First-principles data

Crystal & Space group & System & experimental value & Theory & Remark & Result \\
\hline
V2W4O17 (vanadium tungsten oxide) & C2/m & pH: 7 & - & a Pourbaix diagram (r2SCAN, with tabulated energies of ions and oxides) & - & thermodynamic driving force for aqueous decomposition at pH 7 and a potential of 1.23 V 0.15 eV/atom; atomic fraction lost to dissolution or gas evolution at pH 7 and 1.23 V (excluding O and H) 100 %; PBR based on oxygen-containing solid products (pH 7, 1.23 V) 0.0 \\
ZnGeN2 & P3m1 & - & ZnGeN2 (beta-NaFeO2-type orthorhombic, Pna21): band gap = 3.4 eV (powder, UV-vis diffuse reflectance); ZnGeN2 (orthorhombic, Pna21): band gap = 3.3 eV (direct) & HSE06 & - & computed smallest direct band-gap energy E_g,dir 2.89 eV; bandgap calculated with spin–orbit coupling (SOC) 2.66 eV; volumetric mass density 6.78 g/cm^3; ΔE vs. competing phases 365 meV per atom \\
IrAl & P213 & - & IrAl (Pm-3m): formation enthalpy = -185.5 kJ/mol (powder, direct synthesis calorimetry) & r2SCAN & - & enthalpy of formation -0.87 eV/atom \\
Rb2LaPd5As2 (rubidium lanthanum palladium arsenide) & Cmcm & - & - & r2SCAN & - & net spin moment 0.00 Bohr magnetons per atom \\
wurtzite magnesium telluride & - & - & - & r2SCAN & - & elastic shear modulus 13 GPa; Young's modulus E 35 GPa \\
HoMg2 & P63/mmc & - & - & r2SCAN & 4f levels left out & computed VBM–CBM gap 0.00 eV \\
TiNb3WOsB4 & Pm & - & - & r2SCAN & - & net spin moment 0.00 Bohr magnetons per atom \\
KHf4Ta2Sb3S18 & C2/m & - & - & r2SCAN & - & Wulff area ratio A_{hkl}/A_total for the dominant form 75 %; elongation of the equilibrium crystal habit 1.11; formation energy ΔE_f for a 5 nm crystallite -1.159 eV/atom \\
CoAlO3 (cobalt aluminum oxide) & P21/c & - & - & HSE06 & - & computed smallest direct band-gap energy E_g,dir 3.84 eV \\
K2VO(P2O7) & P212121 & - & - & r2SCAN+U & - & volume expansion upon Li insertion 5.1 %; average lithium insertion voltage 1.60 V; ΔE vs. competing phases (Li-filled host) 103 meV per atom; average binding energy of interstitial Li 1.60 eV \\
WCo6Ga intermetallic & Fm-3m & - & - & r2SCAN & - & elastic shear modulus 83 GPa; Young's modulus E 219 GPa \\
thallium(I) selenide (Tl2Se) & P63/mmc & - & Tl2Se (phase not stated): density = 9.05 g/cm³ (298 K), cohesive energy = 2.37 eV per atom (heats of formation) & r2SCAN+rVV10 & - & volumetric mass density 8.46 g/cm^3; ΔE vs. competing phases 17 meV per atom; cohesive energy E_c 2.88 eV/atom; N(E_F) 0.04 per eV per atom \\
Ag2CdSnSe4 & I-4 & (001) surface & - & r2SCAN+rVV10 & may be polar & E_surf 0.58 J/m^2 \\
zinc tetracyanonickelate (ZnNi(CN)4) & P42/mcm & - & - & HSEsol & - & computed smallest direct band-gap energy E_g,dir 5.34 eV; volumetric mass density 2.13 g/cm^3; ΔE vs. competing phases 265 meV per atom \\
Mg2HgZnSe4 & I-42m & - & - & r2SCAN+rVV10, without spin-orbit coupling, at 300 K & - & conduction-band density of states effective mass 0.16 m_0; DOS effective mass m_d* for holes 2.11 m_0 \\
Zr4Ni3Ge (zirconium nickel germanide) & Pm & - & - & PBEsol & - & volumetric mass density 7.55 g/cm^3; ΔE vs. competing phases 71 meV per atom; N(E_F) 1.28 per eV per atom \\
Mg3Sn5O13 (magnesium tin oxide) & P-1 & (104)-oriented surface & - & r2SCAN & - & adsorption energy of intact CH4 (r²SCAN) -0.22 eV \\
PbMgO3 (lead magnesium oxide) & R-3 & element: O, face: (1 1 0) & - & r2SCAN & - & surface oxygen vacancy formation energy -0.10 eV \\
SrCaNi intermetallic & Cmcm & - & - & r2SCAN & - & enthalpy of formation -0.02 eV/atom \\
manganese(II) oxide (MnO) & P63/mmc & - & MnO (cubic, Fm-3m): formation enthalpy = -385.1 kJ/mol, or -1.996 eV/atom (298 K) & r2SCAN & - & enthalpy of formation -1.87 eV/atom \\
HfTi3C4 & R-3m & (01-18) surface & - & PBEsol & - & E_surf 1.86 J/m^2 \\
YOsIr & Imma & - & - & r2SCAN & - & net spin moment 0.00 Bohr magnetons per atom \\
K2PbHgTe4 (potassium lead mercury telluride) & I-42m & - & - & r2SCAN+rVV10 & - & volumetric mass density 6.10 g/cm^3; ΔE vs. competing phases 70 meV per atom; cohesive energy E_c 2.59 eV/atom \\
ordered Cs1.875Li0.125PdI2Cl4 & C2 & - & - & HSEsol & - & computed VBM–CBM gap 1.91 eV \\